{"compound": "ordered Ag₂Te₀.₅Se₂.₅", "space_group": "I4/m, no. 87", "method": "r2SCAN", "formation energy [eV per atom]": -0.08}
{"compound": "Cr3Si-type Nb₃Si", "method": "LDA", "formation energy [eV per atom]": -0.41}
{"compound": "Ca₂CdSe₃", "space_group": "C2/c, no. 15", "method": "r²SCAN+rVV10", "formation energy [eV per atom]": -1.76}
{"compound": "Ni₃Sr", "space_group": "P6₃/mmc, no. 194", "method": "r2SCAN", "formation energy [eV per atom]": 0.00}
{"compound": "NbSiY", "space_group": "P4/nmm, no. 129", "method": "r2SCAN", "formation energy [eV per atom]": -0.72}
{"compound": "Hf₄N₂₀NeY₁₆", "space_group": "P4̄, no. 81", "system": "ISPIN = 1", "method": "r2SCAN", "formation energy [eV per atom]": -1.81}
{"compound": "C₈CrSc₁₅", "space_group": "P3m1, no. 156", "method": "r2SCAN", "formation energy [eV per atom]": -0.51}
{"compound": "Bi₂CdO₄", "space_group": "P1̄, no. 2", "method": "r2SCAN", "formation energy [eV per atom]": -1.23}
{"compound": "Ni₁₄SiZn", "space_group": "I4/mmm, no. 139", "method": "r2SCAN", "formation energy [eV per atom]": -0.12}
{"compound": "CY₃", "space_group": "P3̄m1, no. 164", "method": "rev-vdW-DF2", "formation energy [eV per atom]": -0.24}
{"compound": "B₂Ba₂MgO₆", "space_group": "R3̄m, no. 166", "method": "HSE06", "formation energy [eV per atom]": -2.87}
{"compound": "C₂CrSc", "space_group": "Pnma, no. 62", "method": "PBEsol", "formation energy [eV per atom]": -0.34}
{"compound": "Mn5Si3-type Si₃Zr₅", "space_group": "P6₃/mcm, no. 193", "method": "LDA", "formation energy [eV per atom]": -0.88, "lab value": "formation enthalpy -614.2 kJ/mol (hexagonal)"}
{"compound": "Li₂O₃Zr", "space_group": "C2/c, no. 15", "method": "r²SCAN+rVV10", "formation energy [eV per atom]": -2.97}
{"compound": "HfMnSi₂", "space_group": "P1, no. 1", "system": "ISPIN = 1", "method": "r2SCAN", "formation energy [eV per atom]": -0.51}
{"compound": "Ge₂TaZr₂", "space_group": "P4/mbm, no. 127", "method": "r²SCAN+rVV10", "formation energy [eV per atom]": -0.81}
{"compound": "GdTa3O9", "space_group": "P21/m", "method": "r²SCAN+rVV10", "formation energy [eV per atom]": -3.34}
{"compound": "Sc4PdTe", "space_group": "P21/m", "method": "r2SCAN", "formation energy [eV per atom]": -0.77}
{"compound": "Nb₈O₃₂ScY₇", "space_group": "C2, no. 5", "method": "r²SCANh", "formation energy [eV per atom]": -3.46}
{"compound": "Li₂Sr₂Zn₁₅", "space_group": "R3̄m, no. 166", "method": "r2SCAN", "formation energy [eV per atom]": -0.22}
{"compound": "Si₂Sr", "space_group": "P3̄m1, no. 164", "method": "r²SCAN+rVV10", "formation energy [eV per atom]": -0.44, "lab value": "Si2Sr (I41/amd): formation enthalpy -120.9 kJ/mol (298 K, Knudsen effusion mass spectrometry and weight loss)"}
{"compound": "MnSe₄Si₂", "space_group": "R3̄m, no. 166", "method": "r²SCAN+rVV10", "formation energy [eV per atom]": -0.39}
{"compound": "Br₉CsZr₂", "space_group": "P2/c, no. 13", "method": "r²SCAN+rVV10", "formation energy [eV per atom]": -1.71}
{"compound": "Sc3GaN", "space_group": "Pm-3m", "method": "PBEsol", "formation energy [eV per atom]": -1.26}